Computed values

At the LDA level, hexagonal TaWS₂Se₂ (space group P6̄m2) shows a DOS near EF (about ±0.2 eV) of 0.442 states/eV per atom.
At the PBE level, cubic AlP shows a V/N of 20.9 Å³/atom.
At the PBEsol level, tetragonal BaBi₂Pb (space group P4/mmm) shows a formation energy from the elements of -0.51 eV/atom.
According to PBEsol+D3, tetragonal Sr₄Bi₂O (space group I4/mmm) (remark: doubtful: it includes the strain energy of another functional's geometry) has a formation energy from the elements of -1.57 eV/atom.
According to GFN1-xTB (tight binding), Cu has a GH of 16.70 GPa, a Hill-averaged Young's modulus of 46.51 GPa, a single-crystal elastic constant C11 of 85.61 GPa, a single-crystal elastic constant C12 of 65.52 GPa, a single-crystal elastic constant C44 of 23.47 GPa and a ν_VRH of 0.393. Measurements on it find a shear modulus of 44.1 GPa (polycrystal, 298 K, annealed), a Young's modulus of 120 GPa (293 K, soft), a C11 of 169 GPa (fcc), a C12 of 123 GPa (fcc, single crystal, 298 K), a C44 of 75.39 GPa (single crystal, 300 K) and a Poisson's ratio of 0.326.
According to PET-MAD-S 1.6+D3(BJ) (machine-learned potential), trigonal In₃GaSe₃S (space group P3m1) (biaxial ε∥ = -1.5%, (0001) plane) has a V/N of 26.7 Å³/atom.
According to PBEsol, tetragonal RuCuAl₄ (space group P4/mmm) (2.5 GPa) has a V/N of 16.1 Å³/atom.
According to PBEsol, orthorhombic HfTi₃Si₄ (space group Pmmm) has a maximum first-shell bond length around silicon of 2.893 Å.
At the PBE+D3(BJ) level, BiTaSe4 (space group P-6m2) (+0.75% biaxial strain in the (0001) plane) shows a V/N of 24.3 Å³/atom.
According to optB88-vdW, MgCd2Zn2S5 (space group R3m) has a hole effective mass (harmonic mean over directions) of 0.486 m_e.
At the r2SCAN level, trigonal CoPdNi (space group P3m1) shows a DOS near EF (about ±0.2 eV) of 1.057 states/eV per atom, an average vF of 3.352 10⁵ m/s, a spin polarization ratio near the Fermi energy of -72.25 % and a maximum spin magnetic moment on a single atom of 2.075 μB.
According to GW (G0W0 from PBE), cubic SnSi₃C₄ (space group P4̄3m) (-1.2% [111] uniaxial strain) has a theoretical Eg of 2.38 eV.
According to optB88-vdW, hexagonal MgMn₆Sn₆ (space group P6/mmm) has a net magnetization of 1.01 μB/atom.
At the PBE level, monoclinic Mg₃CdZn₄O₈ (space group Pm) (+1.5% [001]/[010] shear strain) shows an effective mass of electrons of 0.22 m_e.
At the r2SCAN level, monoclinic HfPtNi₂Si₄ (space group Pm) shows a V/N of 14.4 Å³/atom.
According to r2SCAN, cubic perovskite PbSnO₃ (space group Pm3̄m) has a formation energy from the elements of -1.58 eV/atom.